Simulation summary

At the SevenNet-l3i5 (machine-learned potential) level, RbBrF in I4/mmm shows a cell volume per atom of 28.6 Å3/atom.

At the HSEsol level, Ta5Nb3N6 in C2/m shows a cell volume per atom of 11.5 Å3/atom.

According to PBEsol, Mn4Pt4Ni5 in I4/m (remark: not the ground state) has a cell volume per atom of 12.6 Å3/atom.

According to PBEsol, CdAl4AsP3S in Pm has a cell volume per atom of 21.6 Å3/atom.

According to PBEsol, BaPdIn in C2/m has a cell volume per atom of 27.8 Å3/atom.

At the PET-OMat-S (machine-learned potential) level, PtCo3Ni in Cm shows a cell volume per atom of 12.1 Å3/atom.

According to EAM (force field), AgAl in P6_3/m has a cell volume per atom of 18.8 Å3/atom. In the lab, AgAl (R-3m) shows a volume of 17.18 Å³/atom (diffraction).

At the r2SCAN level, MnP-type PdSi shows a cell volume per atom of 14.8 Å3/atom. Experimentally, it has a volume of 14.65 Å³/atom (diffraction).

According to HSE06, InGaAl3As3Sb2 in C222 has a cell volume per atom of 26.4 Å3/atom.

At the GFN1-xTB (tight binding) level, Ga3Al2As4Sb in C2 shows a cell volume per atom of 23.9 Å3/atom.

At the SevenNet-0 (machine-learned potential) level, Ag2SnS2Te in Cmc2_1 shows a cell volume per atom of 28.1 Å3/atom.

According to PET-MAD-S 1.6 (machine-learned potential), MgPdAuZn5 in C2/m has a cell volume per atom of 15.5 Å3/atom.

According to PBEsol, Nb2Co3Al in P6_3/mmc has a cell volume per atom of 12.8 Å3/atom.

According to PET-MAD-S 1.6 (machine-learned potential), CuAuSn in F-43m has a cell volume per atom of 19.1 Å3/atom.

According to SevenNet-l3i5 (machine-learned potential), CdHg3Zn6S10 in Pm has a cell volume per atom of 22.7 Å3/atom.

At the r2SCAN level, Mo3MnAl2C2 in Cm shows a cell volume per atom of 12.8 Å3/atom.